HSEsol predicts that ZrSnSe4 (P-3m1, no. 164) has a theoretical widest gap near the Fermi level of 0.705 eV and a theoretical gap between filled and empty levels of 0.705 eV. RPBE+D3 predicts that a nanosheet of CdBiO2Cl has a theoretical widest gap near the Fermi level of 3.269 eV and a theoretical gap between filled and empty levels of 3.269 eV. LDA gives Ge substituting for P in InAlP2 (P-4m2) (25% Ge) a theoretical widest gap near the Fermi level of 0.242 eV and a theoretical gap between filled and empty levels of 0.000 eV. In the lab, Al0.5In0.5P (alloy, F-43m) shows a smallest direct gap of 2.61 eV (film, 6e+17 carriers per cm³, p-type cladding layer in laser structure, photoreflectance). HSE06 gives a sheet of BiSbSeTe2 a theoretical widest gap near the Fermi level of 1.113 eV and a theoretical gap between filled and empty levels of 1.113 eV. HSE06@PBE gives ZrHfO4 (P21/m) a theoretical widest gap near the Fermi level of 6.500 eV and a theoretical gap between filled and empty levels of 6.500 eV. PBEsol gives a neutral Mg vacancy in rutile MgF2 (P42/mnm) (24-atom cell) (remark: doubtful) a theoretical widest gap near the Fermi level of 7.178 eV. In the lab, undoped MgF2 (P42/mnm) shows a band gap of 12.0 eV. PBE gives Sb substituting for Ge in GeSi3 (R-3m) (1 in 8) a theoretical widest gap near the Fermi level of 0.479 eV and a theoretical gap between filled and empty levels of 0.000 eV. HSE06@PBE predicts that a neutral Zr self-interstitial (Zr_i) in ordered Hf0.25Zr0.75O2 (I-42m, no. 121) (24 atoms per supercell) has a theoretical widest gap near the Fermi level of 2.926 eV and a theoretical gap between filled and empty levels of 1.179 eV. PBEsol gives Ge on the Ga site (GeGa) (site 2 of 2) in ordered In0.25Ga0.5Al0.25P (Cm, no. 8) (Ge doping level: 12.5%) a theoretical widest gap near the Fermi level of 0.392 eV and a theoretical gap between filled and empty levels of 0.000 eV. PBEsol predicts that a neutral In self-interstitial (In_i) in In5AlP4As2 (P3m1, no. 156) (36 atoms per supercell) has a theoretical widest gap near the Fermi level of 0.255 eV and a theoretical gap between filled and empty levels of 0.000 eV. revPBE gives neutral Li in an interstitial position (Li_i) in ordered Ge0.4Si0.6 (Cm, no. 8) (30 atoms per supercell) a theoretical widest gap near the Fermi level of 0.674 eV and a theoretical gap between filled and empty levels of 0.000 eV. PBE0@PBE predicts that a neutral vacant Si site (VSi) (4-fold site) in gamma-silicon nitride (28 atoms per supercell) (remark: doubtful: the cell, or its vacuum, may be too small for this result) has a theoretical widest gap near the Fermi level of 2.710 eV and a theoretical gap between filled and empty levels of 2.710 eV. Experimentally, undoped Si3N4 (cubic spinel, Fd-3m) has a band gap of 4.8 eV (powder, soft X-ray absorption and emission spectroscopy). HSE06 predicts that Nb on the Ti site (NbTi) in ordered Hf0.5Ti0.5O2 (P21, no. 4) (Nb doping level: 25%) has a theoretical widest gap near the Fermi level of 3.293 eV, a theoretical gap between filled and empty levels of 0.687 eV, a net spin moment of the cell of 1 μB and a largest spin moment on one atom of 0.612 μB. In the lab, Hf0.5Ti0.5O2 (orthorhombic, Pbcn) shows an optical gap of 3.42 eV (film, annealed, indirect allowed transition, XPS Hf:Ti 0.38:0.62, optical absorption). HSE06@PBE gives ordered In0.25Ga0.25Al0.5N (Pm, no. 6) a theoretical widest gap near the Fermi level of 3.075 eV and a theoretical gap between filled and empty levels of 3.075 eV. PBE0@PBE predicts that ordered Na0.5Li0.5NbO3 (R3, no. 146) has a theoretical widest gap near the Fermi level of 5.832 eV and a theoretical gap between filled and empty levels of 5.832 eV. PBE0 gives β-Ge3N4 (P63/m) a theoretical widest gap near the Fermi level of 4.546 eV and a theoretical gap between filled and empty levels of 4.546 eV.